First-principles data

When Ag2TaSbO6 (space group R-3) is calculated with SevenNet-l3i5 (machine-learned potential), the atomic volume is 12.3 Å^3/atom.
When CuBr (space group Pa-3) (at 2 GPa) is calculated with PBE, the atomic volume is 20.4 Å^3/atom. In the lab, CuBr (F-43m) at ambient pressure shows a volume of 23.03 Å³/atom (diffraction).
When Ba2PbSnH8 (space group P4mm, #99) is calculated with PBE+D3(BJ), the atomic volume is 15.6 Å^3/atom.
When In4Se3S (space group P3m1, #156) (P3m1 ordering, 17% unlike pairs) is calculated with PBE+D3(BJ), the atomic volume is 28.4 Å^3/atom.
We ran PBE on Hf2GeSiO8 (space group C2/m, #12) and found that its atomic volume is 10.8 Å^3/atom.
We ran MACE-MPA-0 (machine-learned potential) on B2 BeCo and found that its atomic volume is 8.7 Å^3/atom. As measured, it has a volume of 8.85 Å³/atom (diffraction).
When Ti2SSe3 (space group P3m1, #156) is calculated with PBE+D3(BJ), the atomic volume is 20.4 Å^3/atom.
We ran rigid-ion Morse (force field) on Ti2SiGeO8 (space group Immm, #71) and found that its atomic volume is 9.7 Å^3/atom.
We ran PBE+U on GeTiO4 (space group F-43m) and found that its atomic volume is 23.2 Å^3/atom.
When Zn2Hg2Se3Te (space group Pm, #6) is calculated with MACE-MPA-0 (machine-learned potential), the atomic volume is 28.7 Å^3/atom.
We ran LDA on Ba2PdO3 (space group Immm, #71) and found that its atomic volume is 16.6 Å^3/atom. Measurements on it find a volume of 17.39 Å³/atom (diffraction).
We ran PBE on Al8Te3Se2S3 (space group P4mm) and found that its atomic volume is 25.9 Å^3/atom.
We ran r2SCAN on V5CN4 (space group R-3m) (-1% biaxial strain in the (11-20) plane) and found that its atomic volume is 8.6 Å^3/atom.
When Cu2SnS3 (space group Cc) is calculated with revPBE+D3, the atomic volume is 20.1 Å^3/atom. When it is measured, the volume is 20.06 Å³/atom (293 K, diffraction).
We ran PBEsol on CoFe (space group P-3m1, #164) (remark: doubtful) and found that its atomic volume is 10.2 Å^3/atom. In experiments on CoFe (Pm-3m), the volume is 11.66 Å³/atom (diffraction).
We ran PET-OMAD-S+D3(BJ) (machine-learned potential) on MgZn3O4 (space group P3m1, #156) (+1.2% biaxial strain parallel to (0001)) and found that its atomic volume is 11.7 Å^3/atom.
When MgCd3F8 (space group Immm, #71) is calculated with MACE-MPA-0 (machine-learned potential), the atomic volume is 15.0 Å^3/atom.
We ran MACE-MPA-0 (machine-learned potential) on TaGeSi (space group P4mm, #99) and found that its atomic volume is 15.5 Å^3/atom.
When Pb3SnSe4 (space group P4/mmm) is calculated with SevenNet-0 (machine-learned potential), the atomic volume is 29.5 Å^3/atom.
We ran GFN1-xTB (tight binding) on Sn5SiGe6 (space group P3m1) (+3% biaxial strain in the (11-20) plane) and found that its atomic volume is 28.5 Å^3/atom.
When In2PSb (space group P3m1, #156) is calculated with PBEsol, the atomic volume is 29.6 Å^3/atom.
When B11 ZrAg (space group P4/nmm, #129) is calculated with PET-OMat-S (machine-learned potential), the atomic volume is 20.3 Å^3/atom. Experimentally, ZrAg (P4/nmm) has a volume of 19.85 Å³/atom (diffraction).
We ran MACE-MPA-0 (machine-learned potential) on TaNbC2 (space group P-6m2) (P-6m2 order with 33% unlike pairs) and found that its atomic volume is 13.2 Å^3/atom.
We ran MACE-MPA-0 (machine-learned potential) on ScYO3 (space group R-3c) and found that its atomic volume is 14.6 Å^3/atom.
When Cs2SeBr6 (space group Fm-3m, #225) (+2.4% uniaxial deformation along [111]) is calculated with PBEsol, the atomic volume is 34.3 Å^3/atom.
We ran PET-MAD-S 1.6 (machine-learned potential) on B2 LaTe and found that its atomic volume is 30.8 Å^3/atom. When LaTe (Fm-3m) is measured, the volume is 32.91 Å³/atom (diffraction).
We ran PBEsol on BaSiO3 (space group Amm2, #38) and found that its atomic volume is 13.2 Å^3/atom.
We ran PBE on TbMn2Cu2Al8 (space group C2/m, #12) and found that its atomic volume is 15.3 Å^3/atom.
When GaAl2BAs4 (space group Cm, #8) (+0.8% uniaxial deformation along [100]) is calculated with GFN1-xTB (tight binding), the atomic volume is 20.0 Å^3/atom.
We ran rigid-ion Morse (force field) on CoNi3O4 (space group Cmmm, #65) (+2% uniaxial deformation along [001]) and found that its atomic volume is 9.4 Å^3/atom.
When InAlAsSb (space group P3m1, #156) (+0.5% uniaxial deformation along [11-20]) is calculated with PBEsol, the atomic volume is 28.6 Å^3/atom.
We ran r2SCAN on Hf4C3N (space group Pm-3m, #221) and found that its atomic volume is 12.2 Å^3/atom.